Simulation summary

crystal & space group & functional & volume [Å³ per atom] & lab value \\
\hline
CoMnCrO4 & Imma & r2SCAN+U & 10 & - \\
W2Rh4Pt3 & C2/m & r²SCAN & 15 & - \\
MgIn$_{4}$Ga$_{4}$ intermetallic & I4/mmm, no. 139 & r²SCAN & 22 & - \\
Nb$_{2}$CuGa$_{3}$ intermetallic & P6$_{3}$/mmc, no. 194 & r²SCAN & 15 & - \\
Br2 Cl3 Pu2 & C2/m, no. 12 & r2SCAN+rVV10 & 25 & - \\
Mg$_{16}$Al$_{13}$ intermetallic & Cm, no. 8 & r²SCAN & 20 & - \\
SrScSb & P4/nmm & r2SCAN+rVV10 & 30 & - \\
LiAg$_{3}$Pt$_{2}$O$_{6}$ (lithium silver platinum oxide) & C2/m, no. 12 & r²SCAN & 13 & - \\
K3 Nd2 Se6 Sm1 & C2/m, #12 & r2SCAN+rVV10 & 30 & - \\
Hf1 Sn1 Te3 & Pnma, #62 & r2SCAN+rVV10 & 33 & - \\
ordered W$_{0.5}$Mo$_{0.5}$Te$_{0.5}$S$_{1.5}$ & P3m1, no. 156 & r2SCAN+rVV10 & 20 & - \\
Rb$_{2}$NaCdCl$_{5}$ (rubidium sodium cadmium chloride) & Cmc2$_{1}$, no. 36 & r2SCAN+rVV10 & 28 & - \\
BaAu intermetallic & Cmcm, no. 63 & r²SCAN & 34 & BaAu (Pnma): volume = 32.83 Å³/atom (diffraction) \\
MnPd$_{6}$Pt$_{5}$ intermetallic & Cmmm, no. 65 & r²SCAN & 15 & - \\
Ag$_{2}$Cl$_{13}$ (silver chloride) & P$\bar{1}$, no. 2 & r2SCAN+rVV10 & 26 & - \\
Cr1 H1 Li1 O5 P1 & P$\bar{1}$, no. 2 & r2SCAN+U & 9 & - \\
Th6Mn23-type Y$_{6}$Fe$_{23}$ & - & r²SCAN & 15 & volume = 15.35 Å³/atom (diffraction) \\
Cs2CmBr6 & P-3m1 & r2SCAN+rVV10 & 36 & - \\
Rb$_{5}$RuO$_{4}$ (rubidium ruthenium oxide) & P4/nmm, no. 129 & r2SCAN+rVV10 & 34 & - \\
HfZrCu2Ge4 & P4mm & r²SCAN & 16 & - \\
Rb3Bi3US8 & R-3m & r2SCAN+rVV10 & 30 & - \\
HP-rubidium triborate & - & r²SCAN & 11 & RbB3O5 (P212121): volume = 12.75 Å³/atom (diffraction) \\
KLiNpF$_{6}$ (potassium lithium neptunium fluoride) & P$\bar{3}$1c, no. 163 & r²SCAN & 17 & - \\
FeCo2Rh9 & P4/mmm & r²SCAN & 13 & - \\
La$_{2}$HfIr$_{4}$Ge$_{3}$ (lanthanum hafnium iridium germanide) & P$\bar{4}$m2, no. 115 & r²SCAN & 19 & - \\
CuMg$_{14}$FeO$_{16}$ (copper magnesium iron oxide) & P4/mmm, no. 123 & r2SCAN+U & 9 & - \\
RbTaF$_{6}$ (rubidium hexafluorotantalate(V)) & R$\bar{3}$, no. 148 & r²SCAN & 16 & - \\
EuGdAl$_{3}$O$_{7}$ (europium gadolinium aluminum oxide) & P2$_{1}$, no. 4 & r²SCAN & 13 & - \\
NaBa$_{6}$ intermetallic & P$\bar{1}$, no. 2 & r²SCAN & 64 & - \\
Rb$_{2}$TlFeCl$_{6}$ (rubidium thallium iron chloride) & R$\bar{3}$m, no. 166 & r2SCAN+U+rVV10 & 31 & - \\
YGa intermetallic & Pm$\bar{3}$m, no. 221 & r²SCAN & 23 & YGa (Cmcm): volume = 23.79 Å³/atom (diffraction) \\
A-site-ordered perovskite GdCu$_{3}$Fe$_{4}$O$_{12}$ & - & r2SCAN+U & 10 & volume = 9.85 Å³/atom (300 K, diffraction) \\